CdZnSe2 in R3m
functional: HSE06@PBE
calculated energy band gap: 1.44 eV
lab value: CdZnSe2 (alloy, F-43m): band gap 2.1 eV (experimental value quoted from Adachi's 2009 compilation)

Pt2S3Se in P3m1
functional: MACE-MPA-0+D3(BJ) (machine-learned potential)
volume per atom: 19.7 Å³ per atom

cadmium silicon arsenide in I-42d, on the lattice of ZnSiAs2
functional: GLLB-SC
remark: doubtful
CBM effective mass: 0.32 m₀

Al4Se3S in P3m1
functional: PBE+D3(BJ)
E_f: -0.71 eV/atom

cubic aluminum phosphide, -0.8% biaxial strain in the (001) plane
functional: PBE
volume per atom: 20.8 Å³ per atom

In2Ga2SSe3 in P3m1
functional: GW (G0W0 from PBEsol)
calculated lowest direct bandgap: 1.081 eV

Al6PAs3Sb2 in Pmm2, -2.4% uniaxial strain along [010]
functional: HSE06@PBE
calculated lowest direct bandgap: 1.251 eV

Na4LiF5 in I4/mmm, +2% biaxial strain in the (001) plane
functional: HSEsol
calculated energy band gap: 7.93 eV

Hf3ZrO8 in P-4m2, -1% biaxial strain in the (001) plane
functional: PET-OMat-S (machine-learned potential)
volume per atom: 11.1 Å³ per atom

TiMo3Se3Te5 in P3m1, -3% biaxial strain in the (0001) plane
functional: rev-vdW-DF2
strain perpendicular to the (0001) plane: 2.058 %

W4S5Se3 in Cm, Cm order with 25% unlike pairs
functional: PBE
remark: doubtful: it includes the strain energy of another functional's geometry
total energy minus that of the Cm configuration in which 50% of pairs are unlike: 5.435 meV/atom

Zn2GaAl3O8 in Cm, +2.4% biaxial strain in the (100) plane
functional: PBEsol
volume per atom: 10.4 Å³ per atom

NaLiTa2O6 in R3
functional: WC
remark: doubtful
direction-averaged hole mass mh (harmonic mean): 2.165 m₀

bismuth disulfide in C2/m
functional: SCAN
CBM effective mass: 0.36 m₀

manganese telluride in P63/mmc
functional: PBEsol
average Fermi velocity: 3.233 10⁵ m/s
largest atomic spin magnetic moment: 3.573 μ_B
lab value: ordered moment 4.62 μB (for Mn, at 2 K, by neutron diffraction, on a single crystal)

SnWO5 in Cm, at 10 GPa
functional: r2SCAN
a-axis lattice constant: 12.30 Å
cell length b: 6.986 Å
lattice constant c: 7.047 Å
volumetric mass density: 7.639 g/cc
nearest-neighbor distance averaged over all atoms: 1.907 Å
shortest W nearest-neighbour distance: 1.833 Å

BaSr2Sn3O9 in Cmmm
functional: MACE-MPA-0 (machine-learned potential)
remark: without LO-TO splitting
highest Γ-point phonon frequency: 723 cm⁻¹

Cd5Zn3S8 in Cm
functional: Stillinger-Weber (force field)
volume per atom: 22.8 Å³ per atom

TaSbO5 in Cmcm, at 1.5 GPa
functional: PBE
maximum distance from Sb to its first-shell neighbors: 1.932 Å
volume strain εV: -1.998 %

SnPbGe2 in P-4m2, -0.75% uniaxial strain along [100]
functional: LDA
volume per atom: 28.1 Å³ per atom

iron diantimonide in Pnnm
functional: r2SCAN
D(E) averaged from about 0.2 eV below to about 0.2 eV above EF: 0.404 states/eV per atom
degree of spin polarisation around EF: -57.99 %
largest atomic spin magnetic moment: 1.461 μ_B

Ga3AlO6 in Cm
functional: PBE
shortest Ga nearest-neighbour distance: 1.844 Å
maximum distance from Ga to its first-shell neighbors: 2.122 Å

1T-TiSe2 in P-3m1
functional: PBE+D3(BJ)
volume per atom: 20.5 Å³ per atom
lab value: volume 21.60 Å³/atom (diffraction)

MgCdSn2O6 in R3, at 9 GPa
functional: PBE
a-axis lattice constant: 5.379 Å
lattice constant c: 14.16 Å
volumetric mass density: 6.599 g/cc
nearest-neighbor distance averaged over all atoms: 2.059 Å
shortest O nearest-neighbour distance: 2.038 Å
maximum distance from O to its first-shell neighbors: 2.187 Å

lithium arsenate in Pmn21, +2.4% uniaxial strain along [001], other dimensions held
functional: optB88-vdW
direction-averaged hole mass mh (harmonic mean): 3.011 m₀

La2TaNbO8 in P2, +0.5% uniaxial strain along [001]
functional: PBEsol
calculated energy band gap: 3.50 eV

Sr4GeBr4 in P-43m, on the lattice of Ca4GeBr4
functional: PBEsol
nearest-neighbor distance averaged over all atoms: 2.911 Å
mean bond length between the Sr site and its 5 nearest neighbours: 2.946 Å

Mn2Te3 in R-3c
functional: HSE06
calculated energy band gap: 0.00 eV

Cs2Y2S3O in Pm
functional: r2SCAN
volume per atom: 26.9 Å³ per atom

Be2AlN2Cl in P-6m2
functional: SevenNet-l3i5+D3(BJ) (machine-learned potential)
remark: without LO-TO splitting
highest Γ-point phonon frequency: 937 cm⁻¹

Ti2NbCo2Al3 in Pmm2, -2.4% uniaxial strain along [100]
functional: PBE
volume per atom: 14.6 Å³ per atom

HfTi3Si3Ge in Pm, +3.6% biaxial strain in the (010) plane
functional: PET-OMAD-S (machine-learned potential)
ΔE vs. the undeformed cell: 27.22 meV/atom
average of the two in-plane principal stresses (tension taken as positive): 7.387 GPa